DFT results

When a Te_Sb center in CoSbS3 [Pnma] is calculated with r²SCAN with HSE06 band edges (remark: further charges may be stable), the transition level above valence band (+1/-1) is 0.70 eV and the transition level below conduction band (+1/-1) is 0.35 eV.
We ran r2SCAN on the Mn5Si3-type Y5Si3(10-11) surface (top layer half a plane of Y, then Si, Y, YSi, Y, Si and 2 Y) and found that its work function is 3.07 eV. Experiment gives Y5Si3 (P63/mcm) a work function of 3.5 eV.
We ran r²SCAN+U on the ZrVF6(100) surface [Fm-3m] (top layer half a plane of F, then ZrVF4, 2 F and ZrVF4) and found that its outer atoms move out from slab middle (F) is -0.02 Å.
We ran HSE06 on the Ti_Mg–V_O pair in MgO (remark: Ti_Mg–v_O(+4) may not be converged) and found that its net spin moment (charge +4) is 0 μB.
When a random alloy of Ni1.5Fe1.5Ge [Pm-3m] is calculated with r2SCAN, the mean sizes of spin moments in atomic spheres (Fe) is 2.74 μB, the mean sizes of spin moments in atomic spheres (Ni) is 0.25 μB and the mean sizes of spin moments in atomic spheres (Ge) is 0.07 μB.
We ran r2SCAN on the (112) surface of CuAu-ordered InGaP2 [P-4m2] (ending in P over InGa) and found that its theoretical gap at face is 1.36 eV.
We ran r2SCAN on the ordered AgBSe0.5S1.5(20-1) surface [C2] (top layer half a plane of Se, then B) and found that its surface energy is 0.37 J/m2.
When an O_F center in NdSF [P4/nmm] is calculated with r²SCAN with HSE06 band edges (remark: 4f levels left out), the transition level above valence band (+1/0) is 0.37 eV, the transition level below conduction band (+1/0) is 1.78 eV, the transition level above valence band (0/-1) is 0.38 eV and the transition level below conduction band (0/-1) is 1.78 eV.
When SrVSi2O7 [Cmcm] is calculated with r²SCAN+U, the formation energy is -3.08 eV/atom.
When an isolated Zn impurity in HfMn6Ge6 [P6/mmm] is calculated with r2SCAN (remark: it replaces Ge; with a chemical potential of 0.0 eV for the replaced atom), the heat of solution from its element is 0.49 eV.
When Nd4PmTm3Se8 [R-3m] is calculated with r²SCAN+rVV10, the nearest neighbours (Tm–Se) is 2.83 Å, the nearest neighbours (Pm–Se) is 2.90 Å and the nearest neighbours (Nd–Se) is 2.93 Å.
When the Ti6C3N2(001) surface [C2/m] (top layer 2 N, then 3 Ti) is calculated with r2SCAN, the work function is 5.77 eV.
When F vacancy diffusion in tavorite Fe(SO4)F [C2/c] (ion charge: -1, path: the easiest that leads in all three directions) is calculated with r²SCAN+U on a learned potential's paths, the migration barrier in all three directions is 3.38 eV.
When the Nb3Au(100) surface [Pm-3n] (top layer Nb, then Nb2Au) is calculated with r2SCAN, the work function is 3.73 eV.
We ran r2SCAN on the UOsB4(010) surface [Cmmm] (top layer U, then 2 B) and found that its moment within spheres of topmost atoms (U) is 1.89 μB.
We ran r2SCAN on the NASICON Ti2(PO4)3(11-20) surface (top layer 4 O, then P and 2 P) and found that its tensile surface stress averaged over directions is 1.2 N/m.
When Al on Mg's site in Mg2TeS [P3m1] (site 1b at 1/3 2/3 0.44, in the growth that favours it most) is calculated with r²SCAN+rVV10 with HSE06 band edges, the formation energy with Fermi level in mid gap is -0.35 eV.
When an In_Cd center in CdGaON [Pca21] (at the chemical potentials of the host's decomposition phases) is calculated with r²SCAN with HSE06 band edges, the formation energy with Fermi level in mid gap is -0.77 eV.
When the SrAg2Al3(10-11) surface [P6/mmm] (top layer SrAl2, then Ag) is calculated with r2SCAN, the work function is 3.36 eV.
When an isolated Al impurity in MoRu7 [P-6m2] is calculated with r2SCAN (remark: it replaces Ru), the heat of solution at saturation is 0.93 eV and the change of volume is 0.7 Å³ per solute atom.
We ran r2SCAN on the Al_Hf–H_i pair in baddeleyite-type HfO2 and found that its binding energy (positive if they attract) (Al_Hf(0) + H_i(+1) → Al_Hf–H_i(+1)) is 0.39 eV, its binding energy (positive if they attract) (Al_Hf(-1) + H_i(+1) → Al_Hf–H_i(0)) is 0.75 eV and its binding energy (positive if they attract) (Al_Hf(-1) + H_i(-1) → Al_Hf–H_i(-2)) is 0.03 eV.
When a Sc_Te center in Sc(TeO3)F [Pnna] is calculated with HSE06, the transition level above valence band (+1/-1) is 1.40 eV and the transition level below conduction band (+1/-1) is 3.19 eV.
We ran r²SCAN+rVV10 on the random-alloy phase of PtTeSe [P-3m1] and found that its formation energy is -0.41 eV/atom.
When the O_N–O_N pair in sinoite (Si2N2O) is calculated with HSE06 (remark: the host may rearrange around O_N–O_N(-1)), the transition level above valence band (-1/-2) is 5.29 eV and the transition level below conduction band (-1/-2) is 1.31 eV.
When a random alloy of Sc2Te1.125S1.875 [Fddd] is calculated with r²SCAN+rVV10, the volume is 24.2 Å³/atom.
We ran r²SCAN+rVV10 on the BaSr2O(111) surface [Fd-3m] (top layer O, then 3 Sr and, on the other side, top layer Ba, then Sr) and found that its mean surface energy is 0.39 J/m² and its mean tensile surface stress averaged over directions is 0.1 N/m.
We ran r2SCAN on the random-alloy phase of Ba2Sn0.5Zr0.5O4 [I4/mmm] and found that its mean nearest neighbour distances (Sn–O) is 2.08 Å and its mean nearest neighbour distances (Zr–O) is 2.10 Å.
We ran r²SCAN with HSE06 band edges on a Sn_Te center in gamma-TeO2 (remark: further charges may be stable) and found that its transition level above valence band (0/-1) is 2.13 eV, its transition level below conduction band (0/-1) is 2.11 eV, its transition level above valence band (-1/-2) is 2.19 eV and its transition level below conduction band (-1/-2) is 2.06 eV.
We ran r2SCAN on the SrZnV2O7(100) surface [P21/c] (top layer O, then O and SrZnVO2, from the bulk band edges) and found that its electron affinity is 4.47 eV.
We ran HSE06 on the K2IrF6(01-11) surface [P-3m1] (top layer 2 F, then F, from the bulk band edges) and found that its electron affinity is 5.55 eV.
We ran r²SCAN+rVV10 with HSE06 band edges on O vacancy in Bi6WO12 [R-3] (site 18f at 0.04 0.2 0.39, in the growth that favours it most) (remark: further charges may be stable) and found that its formation energy with Fermi level at valence band top (charge +2) is -2.82 eV, its formation energy with Fermi level at valence band top (charge +1) is -0.43 eV and its formation energy with Fermi level at valence band top (charge 0) is 1.28 eV.
When Hf3TiO8 [P-1] is calculated with r²SCAN with HSE06 band edges (remark: only lower bounds), the p type limit above valence band is 1.04 eV and the n type limit below conduction band is -0.13 eV.